Computed values

monoclinic NaLi2Bi3S6 (C2/m), +3% biaxial strain in the (010) plane by r²SCAN -> frequency of the lowest Γ-point optical mode (negative values denote imaginary frequencies) -97.22 1/cm, ⟨ε∞⟩ 8.039, n_avg (long-wavelength limit, mean over directions) 2.835
trigonal PtSeTe (P3m1) by PBE+D3(BJ) -> bulk modulus K 75 GPa
trigonal ordered HfS1.6Se0.4 (P-3m1) by GGA-PBEsol (remark: doubtful: it includes the strain energy of another functional's geometry) -> formation energy from the elements -1.63 eV atom⁻¹
cubic Al (Im-3m) by rev-vdW-DF2 (remark: doubtful: the cell is unstable against strain in DFT) -> elastic modulus C11 42.10 GPa, elastic modulus C12 76.34 GPa, elastic modulus C44 30.18 GPa
tetragonal NdFeSi (P4/nmm), -4.5% biaxial strain in the (001) plane, other dimensions held by MACE-MPA-0 (machine-learned potential) -> total energy per atom referenced to zero strain 54.21 meV atom⁻¹, average in-plane stress (σxx + σyy)/2 (tensile > 0) -10.96 GPa
Ru by MACE-MPA-0 (machine-learned potential) -> cell volume per atom 13.9 Å3/atom; vs experiment: volume 13.55 Å³/atom (diffraction)
CoNiAl2 (P4/mmm) by r²SCAN -> density of electronic states g(E) within roughly 0.2 eV on either side of the Fermi level 0.339 states/eV per atom, mean Fermi velocity ⟨vF⟩ 6.351 10⁵ m/s, spin polarization ratio near the Fermi energy 20.36 %, largest single-site spin moment (m_max) 0.805 μ_B
orthorhombic SnGeSi2O8 (Imm2) by MACE-MPA-0+D3(BJ) (machine-learned potential) -> formation energy from the elements -2.32 eV atom⁻¹
cubic Li3TaSe2Te2 (F-43m) by GGA-PBEsol (remark: doubtful) -> conduction-band effective mass 1.47 m_e
hcp Tc (P63/mmc), at 10 GPa by SCAN -> density of electronic states g(E) within roughly 0.2 eV on either side of the Fermi level 0.917 states/eV per atom, mean Fermi velocity ⟨vF⟩ 5.670 10⁵ m/s
tetragonal ordered Hf0.2Zr0.8O2 (I4/mmm) by GGA-PBE (remark: doubtful: it includes the strain energy of another functional's geometry) -> formation energy from the elements -3.44 eV atom⁻¹
GaAl3N4 (P3m1), +0.8% uniaxial strain along [0001] by r²SCAN -> total energy per atom referenced to zero strain 0.724 meV atom⁻¹, uniaxial stress σ (positive in tension) 2.869 GPa
VS2, ultrathin sheet by RPBE -> electron affinity 5.75 eV
orthorhombic W2TeO9 (Cmmm) by GGA-PBE (remark: doubtful) -> conduction-band effective mass 0.26 m_e
chalcopyrite AgInS2 by PET-OMat-S (machine-learned potential) -> cell volume per atom 25.2 Å3/atom; vs experiment: volume 24.16 Å³/atom (diffraction)
rhombohedral In2B3N3As2 (R3m) by rVV10 (remark: doubtful) -> density of electronic states g(E) within roughly 0.2 eV on either side of the Fermi level 0.172 states/eV per atom
double perovskite Sr2MgWO6 (I4/m), +2% biaxial strain in the (001) plane, other dimensions held by PET-OMat-S (machine-learned potential) (remark: without LO-TO splitting) -> ω_max(Γ) 785 1/cm; vs experiment: unstrained Sr2MgWO6 (I4/m): highest zone-centre phonon 857 cm⁻¹ (powder, Raman)
rhombohedral Mn2ZrTiO6 (R3), +1.5% uniaxial strain along [1-100], other dimensions held by GGA-PBEsol -> mean nearest-neighbour distance 1.990 angstrom, shortest Mn–neighbor distance in the first coordination shell 2.054 angstrom, largest Mn–ligand distance in the first coordination shell 2.320 angstrom
cubic CdO (Fm-3m) by PET-OMat-S (machine-learned potential) -> Voigt–Reuss–Hill shear modulus 42.00 GPa, isotropic Young's modulus in the Voigt–Reuss–Hill (VRH) scheme 113.0 GPa, polycrystalline Poisson's ratio ν (Hill average) 0.346, longitudinal sound velocity vl (polycrystalline) 4.785 km/s, transverse sound velocity vt of the polycrystalline aggregate 2.322 km/s, elastic Debye temperature θD 324.8 K; vs experiment: Debye temperature 255 K (NaCl type, 298 K, diffraction, X-ray Debye-Waller factors)
monoclinic CdZnW2O8 (P2), +1.6% uniaxial strain along [001] by GGA-PBE (remark: doubtful) -> directionally averaged hole effective mass (harmonic mean) 1.641 m_e
orthorhombic ordered Zr0.2Ti0.8N (Immm), -1% biaxial strain in the (001) plane by r²SCAN -> cell volume per atom 10.0 Å3/atom
Al2PAs (R3m), -1.2% biaxial strain in the (0001) plane by GGA-PBEsol -> total energy per atom referenced to zero strain 3.503 meV atom⁻¹, average in-plane stress (σxx + σyy)/2 (tensile > 0) -2.141 GPa
trigonal HgZn2S3 (P3m1) by GGA-PBEsol -> directionally averaged hole effective mass (harmonic mean) 0.296 m_e
S (P3121) by r2SCAN+D3(BJ)-ATM -> directionally averaged hole effective mass (harmonic mean) 0.897 m_e, Voigt–Reuss–Hill shear modulus 8.24 GPa, isotropic Young's modulus in the Voigt–Reuss–Hill (VRH) scheme 21.09 GPa, elastic modulus C11 13.26 GPa, elastic modulus C12 5.29 GPa; vs experiment: S (Fddd): Young's modulus 19.5 GPa; S (orthorhombic, Fddd): shear modulus 5.3 GPa (single crystal, 298 K, isotropic average)